DFT results

formula  space group  functional  result  expt.
BeHgPb2S4  P-42m  DFT (r2SCAN)  crystallographic density D_x 5.915 g/cc; average nearest-neighbor distance ⟨d_NN⟩ 2.382 Å; unit-cell parameter a 5.785 Å; cell length c 6.310 Å; average distance d_avg from Hg to the 4 nearest atoms 2.602 Å; average distance d_avg from Pb to the 4 nearest atoms 2.836 Å  -
FeRuCo8Cu6  Fmmm, #69  DFT-PBEsol  crystallographic density D_x 9.488 g/cc; average nearest-neighbor distance ⟨d_NN⟩ 2.466 Å; unit-cell parameter a 7.010 Å; lattice parameter b 7.213 Å; cell length c 13.98 Å; average distance d_avg from Ru to the 12 nearest atoms 2.516 Å  -
CaY2O4  Cmcm, #63  DFT (r2SCAN)  crystallographic density D_x 4.734 g/cc; average nearest-neighbor distance ⟨d_NN⟩ 2.253 Å; unit-cell parameter a 3.302 Å; lattice parameter b 11.00 Å; cell length c 10.89 Å; average distance d_avg from Y to the 6 nearest atoms 2.289 Å  -
Sn2Ge6Se3STe4  Pm  DFT-PBEsol  crystallographic density D_x 6.064 g/cc; average nearest-neighbor distance ⟨d_NN⟩ 2.779 Å; unit-cell parameter a 7.095 Å; lattice parameter b 4.094 Å; cell length c 13.90 Å; conventional unit cell angle β 99.80 degrees  -
Ca4Ir4RuAu3  P2/m, #10  DFT (r2SCAN)  crystallographic density D_x 11.90 g/cc; average nearest-neighbor distance ⟨d_NN⟩ 2.796 Å; unit-cell parameter a 5.508 Å; lattice parameter b 5.381 Å; cell length c 7.630 Å; conventional unit cell angle β 91.16 degrees  -
NbSn2Se2S4  C2/m, #12  r²SCAN+D3(BJ)  crystallographic density D_x 4.857 g/cc; average nearest-neighbor distance ⟨d_NN⟩ 2.541 Å; unit-cell parameter a 13.62 Å; lattice parameter b 3.597 Å; cell length c 8.848 Å; conventional unit cell angle β 103.4 degrees  -
TaNb2Mo3Co15Pt3  P1, #1  DFT-PBEsol  crystallographic density D_x 12.20 g/cc; average nearest-neighbor distance ⟨d_NN⟩ 2.482 Å; unit-cell parameter a 6.609 Å; lattice parameter b 6.612 Å; cell length c 6.682 Å; average distance d_avg from Ta to the 12 nearest atoms 2.600 Å  -
La3RhIn4  Im-3m, #229  DFT (r2SCAN)  crystallographic density D_x 7.289 g/cc; average nearest-neighbor distance ⟨d_NN⟩ 3.308 Å; unit-cell parameter a 7.640 Å; average distance d_avg from Rh to the 8 nearest atoms 3.308 Å; average distance d_avg from La to the 8 nearest atoms 3.308 Å  -
SrPtAlGaSi  C2, #5  DFT (r2SCAN)  crystallographic density D_x 6.884 g/cc; average nearest-neighbor distance ⟨d_NN⟩ 2.621 Å; average distance d_avg from Al to the 8 nearest atoms 2.806 Å; average distance d_avg from Ga to the 8 nearest atoms 2.806 Å  -
CsLiTeBr4Cl2  C2, #5  DFT-PBEsol  crystallographic density D_x 3.403 g/cc; average nearest-neighbor distance ⟨d_NN⟩ 2.703 Å; unit-cell parameter a 6.768 Å; lattice parameter b 11.96 Å; cell length c 7.938 Å; conventional unit cell angle β 92.41 degrees  -
ordered ZnS0.6Se0.4  Immm, #71  DFT (r2SCAN)  crystallographic density D_x 5.595 g/cc; average nearest-neighbor distance ⟨d_NN⟩ 2.542 Å; unit-cell parameter a 3.641 Å; lattice parameter b 5.173 Å; cell length c 18.31 Å; average distance d_avg from Zn to the 6 nearest atoms 2.584 Å  -
Po6Bi5AsSe3  Cm, #8  r²SCAN+D3(BJ)  crystallographic density D_x 8.674 g/cc; average nearest-neighbor distance ⟨d_NN⟩ 2.983 Å; unit-cell parameter a 7.491 Å; lattice parameter b 12.97 Å; cell length c 10.59 Å; conventional unit cell angle β 103.7 degrees  -
Mg2AgGaSeS3  Cm, #8  hybrid DFT (HSE06)  crystallographic density D_x 3.624 g/cc; average nearest-neighbor distance ⟨d_NN⟩ 2.377 Å; unit-cell parameter a 8.213 Å; lattice parameter b 8.207 Å; cell length c 6.798 Å; conventional unit cell angle β 126.6 degrees  -
BeHg3S4  P-43m  DFT-PBEsol  crystallographic density D_x 6.992 g/cc; average nearest-neighbor distance ⟨d_NN⟩ 2.282 Å; unit-cell parameter a 5.599 Å; mean nearest-neighbour (NN) separation for sulfur 2.127 Å  -
Sr12SiGe3O4  Pm  DFT (r2SCAN)  crystallographic density D_x 4.369 g/cc; average nearest-neighbor distance ⟨d_NN⟩ 2.691 Å; unit-cell parameter a 7.138 Å; lattice parameter b 10.12 Å; cell length c 7.162 Å; conventional unit cell angle β 90.00 degrees  -
ScAuGa  Pnma, #62  DFT (r2SCAN)  crystallographic density D_x 9.410 g/cc; average nearest-neighbor distance ⟨d_NN⟩ 2.674 Å; unit-cell parameter a 6.674 Å; lattice parameter b 4.353 Å; cell length c 7.571 Å; average distance d_avg from Au to the 10 nearest atoms 2.865 Å  a = 6.594, b = 4.364, c = 7.563 Å (Guinier powder XRD, on the paper's own axes)
In4Sn2GaBi  P-4m2, #115  DFT-PBEsol  crystallographic density D_x 7.869 g/cc; average nearest-neighbor distance ⟨d_NN⟩ 3.190 Å; unit-cell parameter a 5.100 Å; cell length c 7.913 Å; average distance d_avg from In to the 12 nearest atoms 3.355 Å; average distance d_avg from Sn to the 12 nearest atoms 3.355 Å  -
Al3In2P3Sb2  Imm2, #44  DFT (r2SCAN)  crystallographic density D_x 4.166 g/cc; average nearest-neighbor distance ⟨d_NN⟩ 2.468 Å; unit-cell parameter a 4.187 Å; lattice parameter b 20.88 Å; cell length c 5.900 Å; average distance d_avg from In to the 4 nearest atoms 2.634 Å  -
Sn5CdTe3Se3  P1, #1  DFT (r2SCAN)  crystallographic density D_x 6.026 g/cc; average nearest-neighbor distance ⟨d_NN⟩ 2.833 Å; unit-cell parameter a 7.513 Å; lattice parameter b 7.529 Å; cell length c 7.930 Å; average distance d_avg from Se to the 6 nearest atoms 3.086 Å  -
TaIrNi4  F-43m  DFT (r2SCAN)  crystallographic density D_x 14.12 g/cc; average nearest-neighbor distance ⟨d_NN⟩ 2.456 Å; unit-cell parameter a 6.589 Å; average distance d_avg from Ni to the 6 nearest atoms 2.329 Å  -
Cu3S2Cl2  I213, #199  DFT (r2SCAN)  crystallographic density D_x 3.787 g/cc; average nearest-neighbor distance ⟨d_NN⟩ 2.211 Å; unit-cell parameter a 8.297 Å; average distance d_avg from S to the 3 nearest atoms 2.157 Å  -
Ce6CoSn2  P-62m, #189  DFT-PBEsol  crystallographic density D_x 8.554 g/cc; average nearest-neighbor distance ⟨d_NN⟩ 2.966 Å; unit-cell parameter a 8.552 Å; cell length c 3.485 Å; average distance d_avg from Ce to the 2 nearest atoms 2.940 Å  -
Ag2Zn4AlGaO8  Amm2, #38  hybrid DFT (HSE06)  crystallographic density D_x 5.817 g/cc; average nearest-neighbor distance ⟨d_NN⟩ 1.919 Å; unit-cell parameter a 6.839 Å; lattice parameter b 6.837 Å; cell length c 8.571 Å; average distance d_avg from Al to the 4 nearest atoms 1.772 Å  -
VNiPtSi3  I212121  DFT (r2SCAN)  crystallographic density D_x 7.348 g/cc; average nearest-neighbor distance ⟨d_NN⟩ 2.379 Å; unit-cell parameter a 5.562 Å; lattice parameter b 5.629 Å; cell length c 11.23 Å; average distance d_avg from Ni to the 8 nearest atoms 2.367 Å  -